{"formula": "tetragonal YSi₂", "case": "(110) surface plane, film thickness 8.3 Å", "xc": "r²SCAN+SOC", "specific surface energy [J m-2]": 0.74}
{"formula": "InIr", "sg": "No. 12", "case": "(100) surface plane, film thickness 12.0 Å", "xc": "DFT-r2SCAN", "specific surface energy [J m-2]": 1.57}
{"formula": "Ni₂Co₃Ir", "sg": "No. 156", "case": "(112̄0) surface plane, film thickness 5.1 Å", "xc": "HISS", "remark": "doubtful: it includes the strain energy of another functional's geometry", "specific surface energy [J m-2]": 1.77}
{"formula": "PdLaSi", "sg": "No. 109", "case": "(110) surface plane, film thickness 12.0 Å", "xc": "DFT-HSE06", "remark": "doubtful: it includes the strain energy of another functional's geometry", "specific surface energy [J m-2]": 1.11}
{"formula": "K2TeBr4I2", "sg": "C2/m", "case": "(001) surface, 19.3 Å film", "xc": "MACE-MPA-0 (machine-learned potential)", "specific surface energy [J m-2]": 0.04}
{"formula": "anatase (TiO₂)", "case": "(101) surface plane, film thickness 3.5 Å", "xc": "DFT-PBEsol", "specific surface energy [J m-2]": 0.48, "experimental value": "TiO2 (anatase, I41/amd): mean surface energy = 0.7 J/m²"}
{"formula": "Ir₂Cr", "sg": "No. 189", "case": "(101̄0) surface plane, film thickness 6.2 Å", "xc": "DFT-PBEsol", "specific surface energy [J m-2]": 2.99}
{"formula": "VGe₂", "sg": "No. 180", "case": "(112̄0) surface plane, film thickness 6.3 Å", "xc": "r²SCAN+D3(BJ)-ATM", "specific surface energy [J m-2]": 1.60}
{"formula": "Ir₃Y₂LaMg₃", "sg": "No. 38", "case": "(010) surface plane, film thickness 18.8 Å", "xc": "mBEEF", "remark": "doubtful: it includes the strain energy of another functional's geometry", "specific surface energy [J m-2]": 1.28}
{"formula": "Pd₄Nb", "sg": "No. 87", "case": "(100) surface plane, film thickness 6.2 Å", "xc": "WC", "remark": "doubtful: it includes the strain energy of another functional's geometry", "specific surface energy [J m-2]": 2.46}
{"formula": "CoMoTaTi", "sg": "No. 216", "case": "(110) surface plane, film thickness 6.5 Å", "xc": "DFT-PBEsol", "specific surface energy [J m-2]": 2.79}
{"formula": "InHf₆N", "sg": "No. 148", "case": "(112̄0) surface plane, film thickness 8.4 Å", "xc": "PET-OMat-S (machine-learned potential)", "specific surface energy [J m-2]": 1.77}
{"formula": "Ga₂Cu₄Au₅", "sg": "No. 12", "case": "(100) surface plane, film thickness 12.8 Å", "xc": "DFT-r2SCAN", "remark": "doubtful: it includes the strain energy of another functional's geometry", "specific surface energy [J m-2]": 1.12}
{"formula": "AuKS₃", "sg": "No. 15", "case": "(001) surface plane, film thickness 3.4 Å", "xc": "r²SCAN+D3(BJ)-ATM", "specific surface energy [J m-2]": 0.20}
{"formula": "MoNbN", "sg": "No. 156", "case": "(112̄0) surface plane, film thickness 7.7 Å", "xc": "DFT-HSE06", "remark": "doubtful: it includes the strain energy of another functional's geometry", "specific surface energy [J m-2]": 2.34}
{"formula": "Ag₅Pt₇", "sg": "No. 10", "case": "(100) surface plane, film thickness 17.8 Å", "xc": "BLYP", "remark": "doubtful: it includes the strain energy of another functional's geometry", "specific surface energy [J m-2]": 1.00}
{"formula": "VTlK₂Se₄", "sg": "No. 121", "case": "(001) surface plane, film thickness 11.4 Å", "xc": "BEEF-vdW", "remark": "doubtful: it includes the strain energy of another functional's geometry", "specific surface energy [J m-2]": 0.22}
{"formula": "ZnBaSe₂", "sg": "No. 62", "case": "(001) surface plane, film thickness 15.2 Å", "xc": "PET-MAD-S 1.6 (machine-learned potential)", "specific surface energy [J m-2]": 0.60}
{"formula": "TiMgN₂", "sg": "No. 166", "case": "(101̄0) surface plane, film thickness 3.5 Å", "xc": "DFT-r2SCAN", "specific surface energy [J m-2]": 2.43}
{"formula": "CuAgTeO", "sg": "No. 129", "case": "(100) surface plane, film thickness 5.6 Å", "xc": "MACE-MPA-0 (machine-learned potential)", "specific surface energy [J m-2]": 0.32}
{"formula": "AlZn₂SrSi", "sg": "No. 107", "case": "(100) surface plane, film thickness 8.5 Å", "xc": "DFT-r2SCAN", "specific surface energy [J m-2]": 0.97}
{"formula": "Sr2CdTeO6", "sg": "C2/m", "case": "(010) surface, 11.5 Å film", "xc": "DFT-HSE06", "specific surface energy [J m-2]": 1.01}
{"formula": "Au₂NpSi₂", "sg": "No. 139", "case": "(100) surface plane, film thickness 4.2 Å", "xc": "MACE-MPA-0 (machine-learned potential)", "specific surface energy [J m-2]": 0.96}
{"formula": "OsSbTe", "sg": "No. 14", "case": "(010) surface plane, film thickness 9.8 Å", "xc": "DFT (LDA)", "remark": "doubtful: it includes the strain energy of another functional's geometry", "specific surface energy [J m-2]": 1.33}
{"formula": "Nb₂CaO₆", "sg": "No. 12", "case": "(010) surface plane, film thickness 7.6 Å", "xc": "r²SCAN+D3(BJ)-ATM", "specific surface energy [J m-2]": 1.06}
{"formula": "InZr₂Mg", "sg": "No. 139", "case": "(100) surface plane, film thickness 6.5 Å", "xc": "DFT-HSE06", "remark": "doubtful: it includes the strain energy of another functional's geometry", "specific surface energy [J m-2]": 1.49}
{"formula": "Pt", "sg": "I4/mmm", "case": "(110) surface, 21.3 Å film", "xc": "DFT-HSE06", "remark": "doubtful: it includes the strain energy of another functional's geometry", "specific surface energy [J m-2]": 1.46, "experimental value": "Pt (Fm-3m): mean surface energy = 2.49 J/m² (by extrapolating the liquid's surface tension to 0 K)"}
{"formula": "HgAs2", "sg": "P-3m1", "case": "(11-20) surface, 11.1 Å film", "xc": "DFT-PBEsol", "specific surface energy [J m-2]": 0.35}
{"formula": "GaInSSe", "sg": "No. 31", "case": "(100) surface plane, film thickness 11.7 Å", "xc": "PBEsol+D3", "remark": "doubtful: it includes the strain energy of another functional's geometry", "specific surface energy [J m-2]": 0.74}
{"formula": "CsBrF₆", "sg": "No. 166", "case": "(112̄0) surface plane, film thickness 8.6 Å", "xc": "PET-MAD-S 1.6 (machine-learned potential)", "specific surface energy [J m-2]": 0.14}
{"formula": "SnZr₂", "sg": "No. 140", "case": "(101) surface plane, film thickness 4.4 Å", "xc": "PET-OMat-S (machine-learned potential)", "specific surface energy [J m-2]": 1.34}
{"formula": "MgSeO₄", "sg": "No. 82", "case": "(100) surface plane, film thickness 5.4 Å", "xc": "DFT-PBEsol", "specific surface energy [J m-2]": 0.37}